| compound | symmetry | system | theory | remark | result | experiment |
|---|---|---|---|---|---|---|
| GeSiO4 | C2221 | P substituting for O (site 1 of 2), 1 in 16 | PBE0@PBE | - | calculated widest gap near the Fermi level 3.397 eV; calculated gap between filled and empty levels 3.397 eV; net spin moment of the cell 1 μB; largest spin moment on one atom 0.319 μB | - |
| defect chalcopyrite ZnGa2S4 | - | point defect Cd_Zn, 1 of 5 replaced | PBEsol | - | calculated widest gap near the Fermi level 2.316 eV; calculated gap between filled and empty levels 2.316 eV | - |
| zinc-blende BeSe | F-43m | - | HSE06@PBE | - | calculated widest gap near the Fermi level 3.518 eV; calculated gap between filled and empty levels 3.518 eV | band gap 4.2 eV |
| GeSi3O8 | Cmmm | neutral Ge-on-Si antisite (site 1 of 2), 24-atom cell | r2SCAN | - | calculated widest gap near the Fermi level 4.557 eV; calculated gap between filled and empty levels 4.557 eV | - |
| CdHgTe2 | P-4m2 | point defect Hg_i^{0}, 32-atom supercell | PBEsol | - | calculated widest gap near the Fermi level 0.217 eV; calculated gap between filled and empty levels 0.217 eV | - |
| wurtzite ZnS | P63mc | neutral S vacancy, under -0.5% of biaxial strain in the (0001) plane, 36-atom cell | HSE03 | - | calculated widest gap near the Fermi level 3.055 eV; calculated gap between filled and empty levels 3.055 eV | undoped ZnS (2H, P63mc): band gap 3.91 eV (2 K, gap at Gamma) |
| pyrite FeS2 | Pa-3 | neutral S vacancy, 24-atom cell | r2SCAN | doubtful | calculated widest gap near the Fermi level 0.557 eV; calculated gap between filled and empty levels 0.557 eV | - |
| SiGe5N8 | Pm | point defect Cu_i^{0}, 28-atom supercell | WC | - | calculated widest gap near the Fermi level 1.756 eV; calculated gap between filled and empty levels 0.000 eV | - |
| NaLiTa2O6 | R3 | Nb substituting for Ta (site 1 of 2), 1 in 8 | HSE06@PBE | - | calculated widest gap near the Fermi level 5.159 eV; calculated gap between filled and empty levels 5.159 eV | - |
| SnSiC2 | I-42d | point defect Pb_Sn, 1 of 8 replaced | HSE06@PBE | - | calculated widest gap near the Fermi level 2.108 eV; calculated gap between filled and empty levels 2.108 eV | - |
| Ga3Al3P2As4 | P3m1 | neutral Ga vacancy (site 2 of 3), 36-atom cell | LDA | - | calculated widest gap near the Fermi level 0.307 eV; calculated gap between filled and empty levels 0.000 eV | - |
| W3MoS8 | Pmm2 | point defect Se_S (site 1 of 4), 1 of 16 replaced | HSE06@PBE | - | calculated widest gap near the Fermi level 1.317 eV; calculated gap between filled and empty levels 1.317 eV | Mo0.25W0.75S2 (alloy, P63/mmc): band gap 2.27 eV (1 layer, 300 K, scanning tunnelling spectroscopy) |
| Ga3Al2As4Sb | Cm | point defect P_As (site 2 of 4), 1 of 12 replaced | HSE06+D3(BJ) | - | calculated widest gap near the Fermi level 0.477 eV; calculated gap between filled and empty levels 0.477 eV | - |
| tetragonal BaO2 | I4/mmm | F substituting for O, 25% F | HSE06 | doubtful | calculated widest gap near the Fermi level 2.469 eV | - |
| Mo3S5Se | Cm | point defect Cl_S (site 3 of 5), 20% Cl-doped | r2SCAN | - | calculated widest gap near the Fermi level 0.369 eV; calculated gap between filled and empty levels 0.000 eV | - |
| SrS2 | I4/mcm | neutral S interstitial, 24-atom cell | WC | - | calculated widest gap near the Fermi level 1.267 eV; calculated gap between filled and empty levels 1.267 eV | SrS2 (C2/c): band gap 2.47 eV (nanostructure, diffuse reflectance) |
| BiSbSeTe2 | - | point defect Sn_Sb in a sheet, 1 of 4 replaced | BLYP+D3 | - | calculated widest gap near the Fermi level 0.516 eV; calculated gap between filled and empty levels 0.000 eV | - |
| InGaAl4P4As2 | C2 | point defect Vac_Al^{0} (site 4 of 4), 48-atom supercell | PBEsol | - | calculated widest gap near the Fermi level 1.145 eV; calculated gap between filled and empty levels 0.000 eV | - |
| BC2N | P2221 | point defect S_N, 25% S-doped | PBE | - | calculated widest gap near the Fermi level 0.253 eV; calculated gap between filled and empty levels 0.000 eV | undoped BC2N (phase not stated): band gap 2.0 eV |
| InGa3S4 | P3m1 | point defect Vac_S^{0} (site 4 of 4), 32-atom supercell | HSE06 | - | calculated widest gap near the Fermi level 1.341 eV; calculated gap between filled and empty levels 1.341 eV | - |
| γ-Mg2SiO4 | - | point defect Cu_Mg, 1 of 16 replaced | r2SCAN | - | calculated widest gap near the Fermi level 3.627 eV; calculated gap between filled and empty levels 0.000 eV | undoped Mg2SiO4 (forsterite, Pnma): band gap 7.8 eV |
| RbNaH2O2 | Pm | point defect Na_Rb^{0}, 48-atom supercell | HSE06@PBE | - | calculated widest gap near the Fermi level 4.245 eV; calculated gap between filled and empty levels 4.245 eV | - |
| Al2PAs | Pm | - | SCAN | - | calculated widest gap near the Fermi level 1.642 eV; calculated gap between filled and empty levels 1.642 eV | - |
| Mg2Zn3S5 | Cm | neutral Mg-on-Zn antisite (site 3 of 3), 30-atom cell | HSE06@PBE | - | calculated widest gap near the Fermi level 3.662 eV; calculated gap between filled and empty levels 3.662 eV | - |